Within r²SCAN0, MgSiO3 (Pbcn) (remark: without LO-TO splitting) is found to have an ω_max(Γ) of 1192 1/cm. Measurements on MgSiO3 (R-3) find a highest zone-centre phonon of 802 cm⁻¹ (powder, 293 K, Raman spectroscopy).

Within DFT (r2SCAN), SrV4O9 (P4/n) (remark: without LO-TO splitting) is found to have an ω_max(Γ) of 1038 1/cm.

Within r²SCAN+U, Li5Fe3As2O10 (P1) (remark: without LO-TO splitting) is found to have an ω_max(Γ) of 694 1/cm.

Within r²SCAN+rVV10, Bi4GeTe7 (P-3m1) (remark: without LO-TO splitting) is found to have an ω_max(Γ) of 152 1/cm.

La4Ti2SnO12 (R-3) was studied in DFT (r2SCAN) (remark: without LO-TO splitting), where its ω_max(Γ) equals 735 1/cm.

orthorhombic SiAs2 (Pbam) was studied in r²SCAN+rVV10 (remark: without LO-TO splitting), where its ω_max(Γ) equals 445 1/cm.

Within hybrid DFT (HSE06), ordered Ba0.5Sr0.5TiO3 (I4mm) (remark: without LO-TO splitting) is found to have an ω_max(Γ) of 826 1/cm.

ScSbO3 (R3m) was studied in DFT (r2SCAN) (remark: without LO-TO splitting), where its ω_max(Γ) equals 669 1/cm.